When orthorhombic SrCuO2 (-2% uniaxial deformation along [010]) is calculated with LDA, the calculated band gap E_g is 0.00 eV. In the lab, unstrained SrCuO2 (Cmcm) shows a band gap of 1.42 eV (single crystal, 300 K, polarized absorption).